Calculated properties

Crystal	Symmetry	System	observed	Method	Remark	Result
hexagonal close-packed aluminium	-	(10-11) face, film 10.9 angstroms in thickness	Al (Fm-3m): mean surface energy 1.14 J/m² (at 23-32% of melting temperature, possibly oxidized surface, void annealing)	HSE06	doubtful: it includes the strain energy of another functional's geometry	surface energy 0.9 J/m²
MgSc4Ag	P4/mmm	-	-	PET-OMat-S (machine-learned potential)	without LO-TO splitting	highest zone-center phonon frequency 234 cm⁻¹
Co8 Sn1	I4/mmm, tetragonal	(100) face, film 11.3 angstroms in thickness	-	r²SCAN	-	work function 4.2 eV
Co2 Ir3 Ru2	C2/m, monoclinic	-	-	PBEsol	-	bulk modulus 310 GPa
Al4 Au3 Mg1 Sr2	P-4m2, tetragonal	neutral antisite Au on the Al sublattice (site 2 of 3), 30-atom cell, chemical potentials of the pure elements	-	PBEsol	-	formation energy 0.6 eV
Ca3 Cr1 N3	Cmcm, orthorhombic	(001) face, film 5.0 angstroms in thickness	-	r²SCAN	-	ionization potential 3.3 eV
BaCu2InSeS3	Cm	-	-	r²SCAN	-	mean distance from S to its 3 nearest neighbours 2.432 Å; mean distance from Se to its 3 nearest neighbours 2.541 Å
Hg3 Te4 Zn1	I-42m, tetragonal	(100) face, film 6.4 angstroms in thickness	-	r2SCAN+D3(BJ)-ATM	doubtful: it includes the strain energy of another functional's geometry	surface energy 0.5 J/m²
Cr4SnSe8	R-3m	neutral Se vacancy (site 2 of 2), 26-atom cell, from the pure elements	-	PBEsol	doubtful: the cells may differ in a second way, such as a distortion that only some of them made, so their differences needn't come from the stated change	formation energy 1.7 eV
Co2 Cu1 In6 Ni6	R-3, rhombohedral	-	-	PBEsol	-	net magnetic moment 0.3 μB per atom
Ga2 Ge1 Sn1 Y3	Cm, monoclinic	-	-	PBEsol	-	bulk modulus 77 GPa
Cu1 F3 Tl1	I4/mcm, tetragonal	-	-	r2SCAN+SOC	-	density of states within about 0.4 eV of the Fermi level 0.271 states/eV per atom
In1 S2 Sb3 Te4	P1, triclinic	-	-	HSE06+D3(BJ)	-	mean electron effective mass 0.29 electron masses
Mo4 Nb1 W2	Fmmm, orthorhombic	(100) face, film 7.9 angstroms in thickness	-	BEEF-vdW	-	work function 4.3 eV
Ni3C	R-3c	Be substituting for Ni, 1 in 24	-	r²SCAN	-	substitution energy 0.1 eV
platinum monosulfide (PtS)	P4_2/m, tetragonal	Cr substituting for Pt (site 3 of 3), 1 of 16 replaced	undoped PtS (P42/mmc): optical gap 1.4 eV (at an unstated temperature, by diffuse reflectance)	HSE06	-	computed widest gap near the Fermi level 1.368 eV; computed gap between filled and empty levels 1.368 eV; net spin moment of the cell 4 μB; largest spin moment on one atom 3.562 μB